Ba3PbZr2O9 (P-3m1) by revPBE0 → theoretical band gap 5.35 eV
La4O (Pm-3m), -0.8% biaxial strain in the (110) plane by HSE06 → volume 28.2 Å³ per atom
CsRbNaAlH6 (F-43m), +0.5% biaxial strain in the (001) plane by r2SCAN → density 3.010 g/cm³, mean distance to the nearest neighbour 2.094 Å, shortest distance from Al to its first shell of neighbours 1.786 Å, longest distance from Al to its first shell of neighbours 1.787 Å, strain normal to the (001) plane -0.428 %
τ-MnAl (P4/mmm), -1.6% biaxial strain in the (110) plane by HSE06 → density of states within about 0.2 eV of the Fermi level 0.326 states/eV per atom, spin polarisation near the Fermi level -43.20 %, largest spin moment on one atom 3.882 μB [lab value: unstrained MnAl (τ, P4/mmm): ordered moment = 1.94 μB (for Mn)]
SrSn4Se5 (Immm), -1% uniaxial strain along [010] by r2SCAN → longest distance from Sr to its first shell of neighbours 3.108 Å, mean transverse strain 0.093 %
SrCdCu4O6 (Pmm2), +2.4% biaxial strain in the (001) plane by WC → density of states within about 0.4 eV of the Fermi level 0.317 states/eV per atom
B2NP (P-4m2), +1.5% biaxial strain in the (110) plane by RS-DDH → theoretical smallest direct gap 2.087 eV
SrCaN4 (C2) by r2SCAN (remark: without LO-TO splitting) → highest zone-center phonon frequency 1601 cm⁻¹
Cr2IrRh (P4/mmm) by PBEsol+DMFT → largest lasting moment of a d shell in the paramagnet 0.610 μB, largest instantaneous moment of a d shell 2.173 μB, mass enhancement of the quasiparticles 1.526
NaCaLaCl6 (P3) by PET-MAD-S 1.6 (machine-learned potential) → formation energy -2.62 eV per atom
Ga2Se2Te (I41md), +1% uniaxial strain along [001] by B3PW91 → volume 30.0 Å³ per atom [lab value: unstrained Ga2Se2Te (I41md): volume = 28.26 Å³/atom (diffraction)]
Heusler TiCu2Al, +1% biaxial strain in the (110) plane by r2SCAN+D3(BJ)-ATM → density of states within about 0.2 eV of the Fermi level 0.399 states/eV per atom, mean Fermi velocity 5.304 10⁵ m/s, energy relative to the unstrained cell 2.472 meV/atom, mean in-plane stress, positive in tension 2.953 GPa
Cu2ZnTiS4 (I-42m) by N12 (remark: doubtful) → mean electronic relative permittivity 9.910, long-wavelength refractive index (mean over directions) 3.148
HfRh2Fe (P4/mmm) by MACE-MPA-0 (machine-learned potential) (remark: not the ground state) → formation energy -0.58 eV per atom
Sc4In2AlN7 (R3m) by HSE06 → theoretical smallest direct gap 2.916 eV
Cd2SSe (I41/amd), +0.75% biaxial strain in the (001) plane by HISS → volume 21.6 Å³ per atom
Y2CuSn (P4/mmm) by GAM (remark: doubtful: it relaxed to a cell whose proportions differ from the given one's by over 8%) → density of states within about 0.2 eV of the Fermi level 0.806 states/eV per atom, mean Fermi velocity 3.155 10⁵ m/s, Drude plasma energy (mean over directions) 3.408 eV, Drude plasma energy (in the basal plane) 3.533 eV, Drude plasma energy (along c) 3.144 eV, resistivity times mean free path, ρλ (mean over directions) 17.52 10⁻¹⁶ Ω m²
InAl4N4As (R3m) by MS2 → volume 13.4 Å³ per atom
Zr3Sn (P63/mmc) by PBEsol → density of states within about 0.2 eV of the Fermi level 0.831 states/eV per atom
Ga2GeSe (I-42d) by optB88-vdW → theoretical band gap 0.24 eV
Nb2GeC MAX phase (P63/mmc), on the lattice of Nb2AuC by MS-PBEl → density of states within about 0.2 eV of the Fermi level 0.476 states/eV per atom
LaVO4 (I41/a), at 1.5 GPa by SCAN (remark: doubtful: it includes the strain energy of another functional's geometry) → enthalpy relative to the I41/amd structure -9.240 meV/atom
Cs2MgCdBr6 (Fm-3m) by mBEEF → volume 33.6 Å³ per atom
Sc2O2S (P-3m1) by PBEsol → bulk modulus 149 GPa
CuHg2GaTe4 (Cm), on the lattice of CuHg2InTe4 by HISS → theoretical band gap 0.46 eV
Na3TeF (Pm-3m), +3.6% uniaxial strain along [111], other dimensions held by r2SCAN+D4 → energy relative to the unstrained cell 4.950 meV/atom, uniaxial stress, positive in tension 2.106 GPa
HfZr2TiN4 (Cmmm) by optB88-vdW → density of states within about 0.2 eV of the Fermi level 0.395 states/eV per atom
NiAu4Ag (P4/mmm) by MACE-MPA-0 (machine-learned potential) → shear modulus (Hill average) 28.74 GPa, Young's modulus (Hill average) 80.08 GPa, elastic constant C11 166.2 GPa, elastic constant C12 97.46 GPa, elastic constant C13 114.5 GPa, elastic constant C33 138.9 GPa
L12 Ni3Sn by PBEsol → volume 12.4 Å³ per atom [lab value: volume = 13.03 Å³/atom (diffraction)]
InGaSb2 (P3m1) by r2SCAN → lowest optical phonon at the zone centre (negative if imaginary) 35.91 cm⁻¹, mean lattice thermal conductivity at 300 K 12.86 W/(m K), lattice thermal conductivity across the c axis at 300 K 13.53 W/(m K), lattice thermal conductivity along the c axis at 300 K 11.53 W/(m K), mean lattice thermal conductivity at 300 K with a single isotope of each element 13.00 W/(m K) [lab value: Ga0.5In0.5Sb (alloy, F-43m): thermal conductivity = 0.053 W/(cm K), or 5.3 W/(m K) (polycrystal, 300 K)]
Cs2Sn2Cl5I (Amm2), +2% biaxial strain in the (001) plane by MACE-MPA-0 (machine-learned potential) → lowest optical phonon at the zone centre (negative if imaginary) -107.6 cm⁻¹
Ti3ZnN (Pm-3m) by MS1 → density of states within about 0.2 eV of the Fermi level 0.654 states/eV per atom